Computed values

According to WC, BaCuSr<sub>2</sub> (P4mm) has a computed energy band gap of 0.00 eV. According to evGW@r2SCAN, wolframite-type GaO<sub>4</sub>Ta ((001) in-plane biaxial strain of +2.4%) has a computed energy band gap of 5.94 eV. Experiment gives unstrained GaO4Ta (P2/c) a band gap of 4.61 eV (powder, diffuse reflectance). At the DFT-HSE06 level, Ag3TaSSe3 (R3m) (-1.5% biaxial strain in the (0001) plane) shows a computed energy band gap of 2.42 eV. According to DFT-PBEsol, SrCd3In6O12Te (R3m) has a computed energy band gap of 0.80 eV. At the r2SCAN+rVV10 level, Mg<sub>2</sub>N<sub>2</sub>Ni (C2/m) (ε<sub>biax</sub> = +3% in the (001) plane, all other strains zero) shows a computed energy band gap of 0.00 eV. According to HSEsol+SOC, NbO<sub>4</sub>Y (P2/c) has a computed energy band gap of 5.02 eV. In experiments on NbO4Y (C2/c), the optical gap is 4.4 eV (at an unstated temperature, from Tauc plots of transmittance, on a single crystal). At the DFT (LDA) level, N<sub>4</sub>Si<sub>2</sub>SrZn (I-4) shows a computed energy band gap of 1.82 eV. At the DFT-HSE06 level, CdSn4Se4Te (Imm2) (on the lattice of CdZn4Se4Te) shows a computed energy band gap of 0.00 eV. According to PBEsol+DMFT, Pd2Fe7 (P-31m) has a computed energy band gap of 0.00 eV. According to HISS, Heusler Au<sub>2</sub>InZr has a computed energy band gap of 0.00 eV. According to M11-L, AgCNO (Cmcm) ((100) in-plane biaxial strain of -2%) has a computed energy band gap of 2.77 eV. When unstrained AgCNO (Cmcm) is measured, the optical gap is 4.0 eV (optical). At the DFT-HSE06 level, CaIn<sub>2</sub>Te<sub>4</sub> (Cccm) shows a computed energy band gap of 1.54 eV.